Formula; Space group; System; expt.; Method; Remark; Result
Y₂AuSi₂(100) surface; P4/mbm; 13.6 Å thick layer; -; BLYP; -; work function 2.8 eV
NaAg₂Cl₃(100) surface; I4/mmm; 9.7 Å thick layer; -; HSE06; -; electron affinity 3.3 eV
Sc2NiAl; -; (110) film, about 9 Å thick, with In for the outermost Al; -; vdW-DF3-opt1; -; density of states within about 0.2 eV of the Fermi level 0.803 states/eV per atom
WCr5; C2/m; -; -; PET-OMat-S (machine-learned potential); -; energy of formation 0.1 eV/atom
LiInSi₂O₆ clinopyroxene; -; substitutional Sn on the In site, on 1 of 4 sublattice sites; -; r2SCAN+rVV10; -; substitution energy 2.1 eV
TaW; P-1; neutral N interstitial, 32-atom cell; -; PBEsol; -; density of states within about 0.4 eV of the Fermi level 0.573 states/eV per atom
barium manganese tungstate; I4/mmm; substitutional Mo on the W site, on 1 of 4 sublattice sites; -; PBEsol; not the ground state; substitution energy 0.9 eV
ordered Sc₀.₅In₀.₅N; Pmc2₁; substitutional Sn on the Sc site, on 1 of 8 sublattice sites; -; r2SCAN; -; "lattice constant a 3.552 Å; lattice constant b 6.105 Å; lattice constant c 5.572 Å; mean distance from the doped site to its 4 nearest neighbours 2.096 Å; change in volume per atom 1.164 %"
Ti₆C₂O(001) surface; P4₂/mnm; 18.3 Å thick layer; -; PBEsol; -; density of states within about 0.2 eV of the Fermi level 0.730 states/eV per atom
ordered Ga₀.₂Al₀.₈Sb(100) surface; I4̄m2; 8.7 Å thick layer; -; PBEsol; -; electron affinity 4.2 eV
Fe₃Co₄Ge₂(0001) surface; P3̄m1; 14.8 Å thick layer; -; r2SCAN; -; "mean distance to the nearest neighbour 2.392 Å; distance between the film's outermost nuclei 13.71 Å; shortest distance between two atoms 2.327 Å"
ordered Rb₁.₅K₀.₅AgSb; Pm; substitutional Te on the Sb site (site 2 of 2), on 1 of 8 sublattice sites; -; HISS; -; "theoretical widest gap near the Fermi level 1.313 eV; largest spin moment on one atom 0.053 μB"
Sc2TiZn6; P6/mmm; -; -; optB88-vdW; -; theoretical band gap 0.0 eV
La₆SiP₂S₃; C2/m; neutral S vacancy (site 2 of 2), 36-site supercell, all Δμ = 0 relative to the elemental phases; -; r2SCAN; -; defect formation energy 5.4 eV
pentaniobium trisilicide; Fmmm; substitutional Au on the Si site (site 2 of 3), on 1 of 12 sublattice sites; -; r2SCAN; doubtful; substitution energy 2.3 eV
Sc₅C; R3̄m; substitutional O on the C site, on 1 of 4 sublattice sites; -; r2SCAN; -; density of states within about 0.4 eV of the Fermi level 1.208 states/eV per atom
Ca₃WN₃(0001) surface; P6₃/m; 12.5 Å thick layer; -; PBEsol; -; density of states within about 0.2 eV of the Fermi level 0.338 states/eV per atom
TiHg; P4/mmm; -; -; WC; -; theoretical band gap 0.0 eV
Sr₂Cu₃O₅(100) surface; Cmmm; 7.8 Å thick layer; -; HSE06; -; work function 4.6 eV
Sc₃InO₂; Pmmn; neutral O vacancy, supercell of 24 atoms; -; r2SCAN; -; "mean outward shift of the defect site's first shell of neighbours -0.007 Å; largest shift of a host atom 0.081 Å"
Ba₃Ti₂MnO₉; P3̄m1; neutral Li interstitial, supercell of 45 atoms; -; r2SCAN; -; largest shift of a host atom 0.328 Å
KLi₂VO₄; I4̄2m; -; -; LAK; -; mean electron mass 4.23 m_e
NaHg₅S₆; P1; close dopant pair; -; LDA; doubtful: it includes the strain energy of another functional's geometry; interaction energy of the pair (negative for attraction) 0.147 eV
lanthanum iodide; Cmcm; -; band gap = 3.3 eV; HSE06+D3(BJ); -; theoretical band gap 2.7 eV